With HSE06@PBE, we obtain for orthorhombic Sb2Se3 [Pnma] a calculated band-gap energy of 1.4 eV. In the lab, Sb2Se3 (Pnma) shows a band gap of 1.15 eV. With HSE06@PBE, we obtain for Cs3AuTe [#194] (at 1 GPa) a calculated band-gap energy of 2.5 eV. With HSE06, we obtain for spinel magnesium scandium sulfide a calculated band-gap energy of 2.6 eV. Experimentally, it has a band gap of 3.0 eV (powder, 300 K, optical). Calculations on wurtzite magnesium telluride [#186] with PBEsol yield a calculated band-gap energy of 2.4 eV. Measurements on it find a band gap of 3.49 eV (β, wurtzite, direct). Calculations on CdZn4SSe4 [R3m] with revPBE+D3(BJ) yield a calculated band-gap energy of 0.8 eV. Calculations on Ga5SbP4As2 [#8] (same cell size and shape as Ga5AlP4As2) with PBEsol yield a calculated band-gap energy of 0.0 eV. Calculations on Mg3Be3Zn2S8 [C2/m] with HSE06@PBE yield a calculated band-gap energy of 2.1 eV. With PBE, we obtain for a sheet of InI a calculated band-gap energy of 2.0 eV. Calculations on In2SeS [P-6m2] with rev-vdW-DF2 yield a calculated band-gap energy of 0.3 eV. With PBE0@PBE, we obtain for orthorhombic BaI2 [Pnma] (+1.5% biaxial strain in the (001) plane) a calculated band-gap energy of 5.2 eV. Calculations on Ti4CoIr3Sb4 [P-43m] with PBEsol yield a calculated band-gap energy of 0.9 eV. With PW91, we obtain for TaNbCN [P3m1] (-2.4% uniaxial strain along [0001]) a calculated band-gap energy of 0.0 eV. With PBE, we obtain for RuCoIr2Si8 [#10] (at 2.5 GPa) a calculated band-gap energy of 0.0 eV. Calculations on TaVO5 [#107] (at 4 GPa) with PBEsol yield a calculated band-gap energy of 0.2 eV. With non-SCC DFTB (tight binding), we obtain for w-boron nitride (under biaxial strain of -2.4% in the (0001) plane) a calculated band-gap energy of 8.4 eV. When unstrained BN (hexagonal, P63/mmc) is measured, the band gap is 6.4 eV (approximate). Calculations on Sc2LuAlO6 [#146] (same cell size and shape as Ga2LuAlO6) with RPBE yield a calculated band-gap energy of 4.7 eV.